First-principles data

AuSi2N3 in Cmc21, +2.4% biaxial strain in the (100) plane by PET-OMat-S+D3(BJ) (machine-learned potential) → volume 11.5 Å³/atom
tetragonal ThZn₄C₄ in I4/m by DFT-PBEsol → volume 12.6 Å³/atom
Ta3W2C5 in I4/mmm, at 6 GPa by PET-OMAD-S (machine-learned potential) → volume 10.5 Å³/atom
zinc-blende GeC by optB88-vdW → volume 12.5 Å³/atom
GaTaCGe in P3m1 by MACE-MPA-0 (machine-learned potential) → volume 16.8 Å³/atom
rhombohedral Ti₂NbVN₄ in R3m, -1.5% biaxial strain in the (10-10) plane by GFN1-xTB (tight binding) → volume 8.1 Å³/atom
pyrite-type MgTe₂, +1.5% biaxial strain in the (111) plane by DFT (r2SCAN) → volume 30.2 Å³/atom; vs lab value: unstrained MgTe2 (Pa-3): volume = 28.89 Å³/atom (diffraction)
cubic ordered Mg₀.₇₅Zn₀.₂₅Te in P4̄3m, -2% biaxial strain in the (111) plane by PET-OMat-S+D3(BJ) (machine-learned potential) → volume 31.1 Å³/atom
rhombohedral AgCuTa₂O₆ in R32, +1% uniaxial strain along [0001] by DFT-PBEsol → volume 11.5 Å³/atom
tetragonal Pb₂TiMnO₆ in P4/mmm, -2% biaxial strain in the (001) plane by MACE-MPA-0 (machine-learned potential) → volume 12.1 Å³/atom
cubic Ru₃HgC in Pm3̄m, -2% uniaxial strain along [110] by rev-vdW-DF2 (remark: doubtful) → volume 13.5 Å³/atom
ZnCrF6 in R-3 by PET-OMat-S (machine-learned potential) → volume 13.2 Å³/atom
In2SbAs in I-42d by DFT-PBEsol → volume 31.1 Å³/atom
rhombohedral TiVCSi in R3m, at 6 GPa by revTPSS → volume 11.7 Å³/atom
tetragonal Li₄PH in I4₁/a by PBE+D3 → volume 13.6 Å³/atom
In8WSSe6 in P3m1 by rVV10 → volume 29.4 Å³/atom
BAlSb2 in R3m, +1% biaxial strain in the (0001) plane by DFT (r2SCAN) → volume 24.1 Å³/atom
cubic LiSc₂Pt in Fm3̄m by SevenNet-0 (machine-learned potential) → volume 18.1 Å³/atom
Zr2S3Te in Pmn21, -2% biaxial strain in the (010) plane by rev-vdW-DF2 → volume 23.9 Å³/atom
tetragonal Zn₃Sb₂ in P4₂/nmc by PET-OMat-S (machine-learned potential) → volume 25.8 Å³/atom
orthorhombic MnFe₂Co in Pmmm by MEAM (force field) → volume 11.8 Å³/atom
cubic perovskite CaSnO₃ by DFT (r2SCAN) → volume 13.0 Å³/atom; vs lab value: volume = 10.97 Å³/atom (diffraction)
cubic Sr₂HfTiO₆ in Fm3̄m by SevenNet-0+D3(BJ) (machine-learned potential) → volume 13.0 Å³/atom
cubic MgS in F4̄3m by DFT (LDA) → volume 21.9 Å³/atom; vs lab value: MgS (Fm-3m): volume = 17.61 Å³/atom (diffraction)